Q: What does mBEEF give for 6R-TaSe2?
A: The density of states within about 0.4 eV of the Fermi level is 0.561 states/eV per atom.

Task: estimate the hybrid DFT (HSE06) result for the point defect Al_Sn (site 1 of 2) in MgPbSnS3 (P3m1, trigonal) (1 in 8).
Answer: substitution energy -0.81 eV

Task: estimate the PET-MAD-S 1.6 (machine-learned potential) result for Ag2CdSiS4 (I-42m, tetragonal).
Answer: volume 22.3 Å³/atom

Task: estimate the DFT (PBEsol) result for the point defect O_N (site 2 of 4) in ordered Sc0.625Al0.375N (P2/m, monoclinic) (1 in 16).
Answer: substitution energy -2.80 eV

Task: estimate the r²SCAN+SOC result for AgCu3In (P-1, triclinic).
Answer: density of states within about 0.4 eV of the Fermi level 0.290 states/eV per atom

Task: estimate the rVV10 result for a two-dimensional crystal of LaGeI (P-3m1, trigonal) (1 layer).
Answer: cleavage energy 0.28 J/m2

Q: What does vdW-DF2 give for a (11-20)-oriented film of Mg2Pd3Sb (about 9 Å thick (on the ordered crystal's own axes), with Cd for the outermost Mg)?
A: The density of states within about 0.2 eV of the Fermi level is 0.373 states/eV per atom.

Q: What does DFT (r2SCAN) give for the point defect Si_Se (next to 2 Cu and 2 Ge) in orthorhombic Cu2GeSe3 (1 in 15)?
A: The lattice constant a is 3.930 Å, the lattice constant b is 11.63 Å, the lattice constant c is 5.612 Å, the mean distance from the doped site to its 4 nearest neighbours is 2.357 Å and the change in volume per atom is -0.871 %.

Q: What does DFT (PBEsol) give for a (010) slab of CdSnO3 (P21/m, monoclinic) (8.1 Å film)?
A: The calculated smallest direct gap is 0.867 eV.
As measured, bulk CdSnO3 (Pnma) has an optical gap of 3.0 eV (at an unstated temperature).

Q: What does DFT (r2SCAN) give for Ga7As2Sb5 (Cm, monoclinic)?
A: The lattice constant a is 7.361 Å, the lattice constant b is 4.250 Å and the lattice constant c is 24.39 Å.

Task: estimate the DFT (PBEsol) result for the point defect Br_S in lautite (CuAsS) (Pnma, orthorhombic) (1 in 8).
Answer: density of states within about 0.4 eV of the Fermi level 0.190 states/eV per atom

Task: estimate the DFT (r2SCAN) result for a (100) slab of HfWO4 (P4/nmm, tetragonal) (3.5 Å film).
Answer: electron affinity 3.60 eV